## Al2BaHfO6 [P4/mmm, tetragonal]
PBE results
calculated band gap: 2.11 eV

## CuO6V2 [P-1, triclinic], -0.75% (010) biaxial strain
PBE results
net moment: 0.11 μB/atom

## CdZn3Se4 [Amm2]
PBEsol results
calculated band gap: 1.00 eV
expt.: CdZn3Se4 (alloy, F-43m): band gap 2.46 eV (film, 15 K, photoluminescence)

## C5Si4Ta [R3m, rhombohedral]
PET-OMat-S (machine-learned potential) results
energy of formation: -0.11 eV/atom